Simulation summary

Q: What does HSEsol give for trigonal CsCd₂Cl₅ [P3̄m1]?
A: The calculated smallest valence-to-conduction band separation at the same k-point is 4.18 eV, the volumetric mass density is 3.91 g/cm3 and the energy above the convex hull of competing phases is 12 meV per atom.

Q: What does r²SCAN+U give for Ca2CoWO6 [P21/c]?
A: The calculated smallest valence-to-conduction band separation at the same k-point is 2.88 eV.

Q: What does HSE06 give for orthorhombic Rb₄LiAlO₄ [I222]?
A: The calculated smallest valence-to-conduction band separation at the same k-point is 4.63 eV.

Q: What does HSE06 give for Lu2HfO4S [Cmcm]?
A: The calculated smallest valence-to-conduction band separation at the same k-point is 4.46 eV.

Q: What does PBE give for orthorhombic CaHf₂O₅ [Cmcm]?
A: The calculated smallest valence-to-conduction band separation at the same k-point is 4.76 eV.

Task: estimate the r2SCAN result for rhombohedral LiSnF₃ [R3m].
Answer: calculated smallest valence-to-conduction band separation at the same k-point 4.47 eV

Q: What does HSE06 give for KNaCdO2 [C2/c]?
A: The calculated smallest valence-to-conduction band separation at the same k-point is 2.52 eV.

Task: estimate the r2SCAN result for orthorhombic magnesium hydride [Pmmm].
Answer: calculated smallest valence-to-conduction band separation at the same k-point 2.76 eV

Q: What does HSE06 give for tetragonal Cs₂CaH₂Cl₂ [I4/mmm]?
A: The calculated smallest valence-to-conduction band separation at the same k-point is 5.19 eV, the volumetric mass density is 3.09 g/cm3 and the energy above the convex hull of competing phases is 74 meV per atom.

Q: What does r²SCAN+rVV10 give for monoclinic silica [P2₁/c]?
A: The calculated smallest valence-to-conduction band separation at the same k-point is 5.90 eV.
In the lab, SiO2 (P42/mnm) shows an optical gap of 8.75 eV (single crystal, 290 K, optical absorption threshold).

Task: estimate the HSE06 result for PbThO3 [P21/m].
Answer: calculated smallest valence-to-conduction band separation at the same k-point 3.90 eV

Q: What does r²SCANh give for tetragonal NaAgGa₂O₄ [I4̄]?
A: The calculated smallest valence-to-conduction band separation at the same k-point is 2.58 eV, the volumetric mass density is 5.27 g/cm3 and the energy above the convex hull of competing phases is 42 meV per atom.

Q: What does r²SCAN+rVV10 give for trigonal Eu₃SnI₈ [P3̄m1]?
A: The calculated smallest valence-to-conduction band separation at the same k-point is 1.12 eV.

Task: estimate the HSE06 result for trigonal Rb₂NbVH₆ [P3̄m1].
Answer: calculated smallest valence-to-conduction band separation at the same k-point 2.58 eV

Q: What does r²SCAN+U give for Ba2FeO4 [P21/c]?
A: The calculated smallest valence-to-conduction band separation at the same k-point is 1.22 eV.

Task: estimate the HSE06 result for monoclinic silver tetrachloroaurate [P2₁/c].
Answer: calculated smallest valence-to-conduction band separation at the same k-point 1.78 eV

Task: estimate the HSE06 result for orthorhombic cesium lead bromide.
Answer: calculated smallest valence-to-conduction band separation at the same k-point 4.06 eV

Q: What does r2SCAN give for Pb2MoO5 [C2/m]?
A: The calculated smallest valence-to-conduction band separation at the same k-point is 3.33 eV.

Q: What does r²SCAN+rVV10 give for trigonal Ta₃SI₇ [P3̄m1]?
A: The calculated smallest valence-to-conduction band separation at the same k-point is 0.68 eV.

Task: estimate the PBE result for trigonal Ba₂SrV₂O₈ [P3̄].
Answer: calculated smallest valence-to-conduction band separation at the same k-point 3.72 eV

Q: What does HSE06 give for monoclinic BaBeTiO₄ [Cm]?
A: The calculated smallest valence-to-conduction band separation at the same k-point is 5.93 eV.

Task: estimate the r²SCAN+U result for tetragonal titanyl sulfate [P4/nmm] (without spin polarization).
Answer: calculated smallest valence-to-conduction band separation at the same k-point 4.00 eV

Q: What does r2SCAN give for hexagonal CaY₄Si₃O₁₃ [P6̄]?
A: The calculated smallest valence-to-conduction band separation at the same k-point is 5.18 eV.

Q: What does HSEsol give for tetragonal AgCuBr₂ [I4̄2d]?
A: The calculated smallest valence-to-conduction band separation at the same k-point is 1.88 eV, the volumetric mass density is 5.39 g/cm3 and the energy above the convex hull of competing phases is 1 meV per atom.